Computed values

CuHg(SeO3)2 (P21/c) by revPBE (remark: it relaxed far from the starting structure) -> V/N 24 A^3/atom; vs experimental value: volume = 14.51 Å³/atom (293 K, diffraction)
TaCl4 (C2/m) by DFT (LDA) -> V/N 23 A^3/atom; vs experimental value: volume = 24.57 Å³/atom (diffraction)
CsSnI3 (Pnma) by DFT (r2SCAN) (remark: it relaxed far from the starting structure) -> V/N 47 A^3/atom; vs experimental value: volume = 43.59 Å³/atom (300 K, diffraction)
GdCd4O(BO3)3 (Cm) by RPBE -> V/N 13 A^3/atom; vs experimental value: volume = 12.04 Å³/atom (293 K, diffraction)
β-pyrochlore CsOs2O6 by vdW-DF3-opt2 -> V/N 15 A^3/atom
V-Au compound VAu2 (Cmcm) by RPBE -> V/N 17 A^3/atom; vs experimental value: volume = 15.93 Å³/atom (diffraction)
cyclohexasulfur (sulfur) by revPBE (remark: it relaxed far from the starting structure) -> V/N 62 A^3/atom; vs experimental value: volume = 23.56 Å³/atom (183 K, diffraction)
Pr3Ga3Ge2O10S3 (P-62c) by revTPSS -> V/N 16 A^3/atom
SrAl2O4 (P21) by r²SCAN+D4 -> V/N 14 A^3/atom; vs experimental value: volume = 13.71 Å³/atom (diffraction)
kesterite-type copper zinc germanium selenide by r²SCAN+rVV10 -> V/N 21 A^3/atom; vs experimental value: Cu2ZnGeSe4 (I-42m): volume = 21.73 Å³/atom (diffraction)
cubic STO by DFT (PBE) -> V/N 12 A^3/atom; vs experimental value: volume = 11.91 Å³/atom (diffraction)
α-NiS (P63/mmc) by revTPSS -> V/N 13 A^3/atom; vs experimental value: volume = 13.71 Å³/atom (300 K, diffraction)
A15 Zr3Au (Pm-3n) by HSE06+D3 -> V/N 20 A^3/atom; vs experimental value: volume = 20.64 Å³/atom (diffraction)
NaYbS2 (R-3m) by BEEF-vdW -> V/N 23 A^3/atom; vs experimental value: volume = 21.68 Å³/atom (293 K, diffraction)
ZrAu2 (I4/mmm) by DFT (r2SCAN) -> V/N 19 A^3/atom
MoPt2-type VPt2 (Immm) by optB88-vdW -> V/N 15 A^3/atom; vs experimental value: volume = 14.39 Å³/atom (diffraction)
willemite (zinc silicate) by revPBE+D3 -> V/N 13 A^3/atom; vs experimental value: volume = 12.46 Å³/atom (diffraction)
CaTi2O4-type magnesium chromite by optB88-vdW -> V/N 9 A^3/atom; vs experimental value: MgCr2O4 (Fd-3m): volume = 10.33 Å³/atom (diffraction)
gadolinium aluminate perovskite by r²SCAN+rVV10 -> V/N 10 A^3/atom; vs experimental value: volume = 10.38 Å³/atom (295 K, diffraction)
rock-salt silver bromide (Fm-3m) by r²SCAN0 -> V/N 24 A^3/atom; vs experimental value: volume = 24.04 Å³/atom (diffraction)
Hf3Ge2 (P4/mbm) by RPBE -> V/N 19 A^3/atom
fluorite-type cobalt disilicide (Fm-3m) by r²SCAN+D3 -> V/N 12 A^3/atom; vs experimental value: volume = 12.87 Å³/atom (diffraction)
antifluorite sodium selenide by B3LYP -> V/N 27 A^3/atom; vs experimental value: volume = 26.31 Å³/atom (diffraction)
Ni2TiSn (Fm-3m) by r²SCAN0 -> V/N 14 A^3/atom; vs experimental value: volume = 14.11 Å³/atom (diffraction)
potassium hydroxide (P21/c) by rev-vdW-DF2 -> V/N 14 A^3/atom; vs experimental value: volume = 14.04 Å³/atom (diffraction)
Tl2TeBr6 (P4/mnc) by r²SCAN-L -> V/N 34 A^3/atom; vs experimental value: volume = 33.10 Å³/atom (diffraction)
C12A7 (I-4) by hybrid DFT (HSE06) -> V/N 15 A^3/atom
Co2FeGa (Fm-3m) by revPBE -> V/N 12 A^3/atom; vs experimental value: volume = 11.80 Å³/atom (diffraction)
LiYF4 (I41/a) by DFT (PBEsol) -> V/N 12 A^3/atom; vs experimental value: volume = 11.93 Å³/atom (diffraction)
CaMn2O4 (calcium manganese oxide) (Pbcm) by PBE0 -> V/N 11 A^3/atom; vs experimental value: volume = 10.91 Å³/atom (300 K, diffraction)
K2ZnSn2Se6 (P4/ncc) by B3LYP -> V/N 34 A^3/atom; vs experimental value: volume = 29.55 Å³/atom (293 K, diffraction)
DyCuGe (dysprosium copper germanide) (P63mc) by DFT (r2SCAN) -> V/N 19 A^3/atom